DFT results

Task: estimate the mBJ result for Zn3SeTe2 [P3m1].
Answer: computed smallest direct gap 1.980 eV

Q: What does GW (G₀W₀@PBE) give for SnSiO4 [Cmmm]?
A: The computed smallest direct gap is 4.064 eV.

Task: estimate the DFT (PBE) result for SnWO5 [Pmc2_1] (+3% biaxial strain parallel to (100)).
Answer: computed smallest direct gap 2.579 eV

Task: estimate the HSE06@PBE result for Ca2SbPO6 [Fm-3m] (P = 4 GPa).
Answer: computed smallest direct gap 4.149 eV

Task: estimate the B3PW91 result for Al4P2AsSb [P-42m] (uniaxial [110] strain of -3.6%, laterally clamped).
Answer: computed smallest direct gap 1.381 eV

Task: estimate the PBE+D3 result for BaSnO3 [Imma] (+0.8% uniaxial strain along [001]).
Answer: computed smallest direct gap 0.851 eV
In experiments on unstrained BaSnO3 (cubic perovskite, Pm-3m), the smallest direct gap is 3.57 eV (single crystal, 300 K, STEM-EELS).

Task: estimate the DFT (PBEsol) result for CuPt-ordered GaAlAs2 (+1.5% strain applied along the [0001] axis).
Answer: computed smallest direct gap 0.757 eV

Task: estimate the HSE06@PBE result for Y2AlBN4 [Cm].
Answer: computed smallest direct gap 3.351 eV

Task: estimate the HSE06@PBE result for KLiNb2O6 [R3m].
Answer: computed smallest direct gap 3.943 eV

Q: What does HSE06@PBE give for GaAl2As3 [P3m1] (+1% biaxial strain in the (11-20) plane)?
A: The computed smallest direct gap is 1.705 eV.

Q: What does LAK give for B20 RuGe [P213]?
A: The computed smallest direct gap is 0.382 eV.
In experiments on it, the band gap is 0.15 eV (B20 cubic, ceramic, electrical resistivity).

Q: What does DFT (PBE) give for LiBiTi2O6 [P4/mmm]?
A: The computed smallest direct gap is 2.350 eV.

Task: estimate the DFT-LDA result for ScBiAl2O6 [I-42m] (P = 5 GPa).
Answer: computed smallest direct gap 2.744 eV

Q: What does HSE03 give for AlB5N6 [Amm2]?
A: The computed smallest direct gap is 4.124 eV.

Q: What does DFT (PBE) give for tetragonal BaTiO3 [P4mm]?
A: The computed smallest direct gap is 2.267 eV.
When it is measured, the smallest direct gap is 3.05 eV (298 K, optical absorption).

Task: estimate the PBE+D3(BJ) result for β-NaFeO2-type MgSiN2 (-1.2% biaxial strain parallel to (010)).
Answer: computed smallest direct gap 4.713 eV
In experiments on MgSiN2 (Pna21), the smallest direct gap is 6.35 eV (film, optical transmittance).